Compound  Symmetry  Case  Functional  Remark  Result  experimental value
La5Cd2Sn  I4/mcm  -  PET-OMat-S (machine-learned potential)  -  elastic constant C44 20.81 GPa; Poisson's ratio (Hill average) 0.304; longitudinal speed of sound in a polycrystal 3.010 km/s; transverse speed of sound in a polycrystal 1.596 km/s; elastic Debye temperature 166.6 K  -
Cs₃SeO₄F  I4/mcm  -  SevenNet-0 (machine-learned potential)  -  shear modulus (Hill average) 9.66 GPa; Young's modulus (Hill average) 24.92 GPa; elastic constant C11 28.87 GPa; elastic constant C12 12.23 GPa; elastic constant C13 15.94 GPa; elastic constant C33 33.89 GPa  -
TaNbVWTe8  Cm  +3% biaxial strain in the (100) plane  r2SCAN meta-GGA  doubtful  net magnetic moment 0.20 μB per atom  -
LiZrCoPb  P4₂22  -  DFT (PBEsol)  -  formation energy -0.13 eV per atom  -
C40 CrSi2  P6222  -  HSE06 hybrid DFT  -  lattice constant a 4.348 Å; lattice constant c 6.275 Å; density 5.245 g/cm³; mean distance to the nearest neighbour 2.438 Å; shortest distance from Cr to its first shell of neighbours 2.441 Å; longest distance from Cr to its first shell of neighbours 2.515 Å  a = 4.431, c = 6.371 Å (hexagonal), density 5 g/cm³ (hexagonal, theoretical density)
B₅N₂PAs₂  R3m  -  r2SCAN meta-GGA  -  volume 10.2 Å³ per atom  -
LiYBr₄  P2/m  +1% uniaxial strain parallel to [010]  DFT-LDA  -  calculated band gap 2.96 eV  -
HfGeN2O  Cc  -1% biaxial strain in the (001) plane  DFT (PBEsol)  -  calculated band gap 3.43 eV  -
YSc₃Ru₆Ni₂  R3m  -  BLYP  -  density of states within about 0.4 eV of the Fermi level 0.880 states/eV per atom  -
NbW₂Al  I4₁/amd  -  HSE06 hybrid DFT  -  calculated band gap 0.00 eV  -
Pb6CdS7  I4/mmm  -0.5% biaxial strain in the (001) plane  PET-OMAD-S (machine-learned potential)  -  volume 24.8 Å³ per atom  -
Ti3Zr3VBi2  P-62m  -  SOGGA  -  density of states within about 0.2 eV of the Fermi level 0.959 states/eV per atom  -
Co₆SiGe₃  Cm  -1.2% uniaxial strain parallel to [001]  r2SCAN meta-GGA  -  lattice constant a 11.66 Å; lattice constant b 3.839 Å; lattice constant c 6.549 Å; density 8.213 g/cm³; mean distance to the nearest neighbour 2.286 Å; shortest distance from Si to its first shell of neighbours 2.240 Å  -
CaNb₂O₆  P4/mmm  -  r2SCAN meta-GGA  -  calculated smallest direct gap 2.553 eV  -
CI2Se4  Pna21  at 4 GPa  HISS  -  mean electron effective mass 0.36 electron masses  -
CuAl₂PSe₂  I4̄m2  -  r2SCAN meta-GGA  -  density 3.994 g/cm³; mean distance to the nearest neighbour 2.389 Å; lattice constant a 3.898 Å; lattice constant c 16.77 Å; mean distance from the Al site to its 4 nearest neighbours 2.395 Å  -
scheelite-type YVO₄  -  at a pressure of 1.5 GPa  DFT (PBEsol)  -  calculated band gap 2.72 eV  YVO4 (zircon, I41/amd) at ambient pressure: band gap 3.8 eV (single crystal, optical absorption and reflectance)
SiGe₃N₄O₂  P1  under biaxial strain of +3% in the (001) plane  SevenNet-0 (machine-learned potential)  -  energy relative to the unstrained cell 14.98 meV/atom; mean in-plane stress, positive in tension 5.779 GPa  -
Ga₄Al₂N₅As  Cm  -  DFT (PBEsol)  doubtful  density of states within about 0.4 eV of the Fermi level 0.047 states/eV per atom  -
In₂Ga₄SeS₅  Cm  shear strain of +3.6% between the [010] and [100] directions  r2SCAN+D3(BJ)  -  mean electron effective mass 0.20 electron masses  -
AuNiP  P4/nmm  -  HSE06 hybrid DFT  -  density of states within about 0.2 eV of the Fermi level 0.493 states/eV per atom  -
TiGa₃  Pm3̄m  in the TiAl₃ lattice  DFT-LDA  -  density of states within about 0.2 eV of the Fermi level 0.580 states/eV per atom; mean Fermi velocity 5.270 10⁵ m/s  -
SrMg3PbN4  P-1  P1 order with 27% unlike pairs  HSE06 hybrid DFT  -  density 5.409 g/cm³; mean distance to the nearest neighbour 2.160 Å; lattice constant a 6.248 Å; lattice constant b 6.474 Å; lattice constant c 6.956 Å  -
TaCo3B2  P6/mmm  -  DFT (PBEsol)  -  bulk modulus 306 GPa  -